Computed values

Formula	Space group	Theory	Volume [Å³/atom]	expt.
GeWO$_{4}$	Cc, #9	r2SCAN+D4	13	-
KH$_{2}$PO$_{4}$	I4cm, #108	r2SCAN+rVV10	13	KH2PO4 (Fdd2): volume 11.85 Å³/atom (diffraction)
LaCoSn$_{2}$	Cmcm, #63	r²SCAN	24	-
NbSiSb	P4/nmm	r²SCAN	18	-
CaHgOBr$_{2}$	P2$_{1}$/c, #14	r²SCAN	25	-
CaPt$_{2}$Zn$_{2}$	I4/mmm, #139	GGA-PBEsol	18	-
Li2Nb3Si4	Amm2	GGA-PBEsol	14	-
Bi2ScO4I	P4/mmm	r²SCAN	18	-
Li$_{3}$ZnSi$_{2}$	R3m, #160	r²SCAN	16	-
PrGaSb$_{2}$	C222$_{1}$, #20	r2SCAN+rVV10	27	-
K$_{2}$PbI$_{2}$F$_{2}$	I4/mmm, #139	optB86b-vdW	30	-
Ba$_{2}$NiZrO$_{6}$	Fm$\bar{3}$m, #225	r²SCAN	13	-
NaSnF$_{3}$	R3c, #161	r²SCAN	17	-
Cs$_{2}$Nb$_{3}$TcO$_{12}$	P2$_{1}$, #4	r²SCAN	16	-
Sr$_{2}$OF$_{2}$	P3m1, #156	r²SCAN	16	-
Ba$_{3}$Ti$_{2}$GeO$_{9}$	Cm, #8	r²SCAN	13	-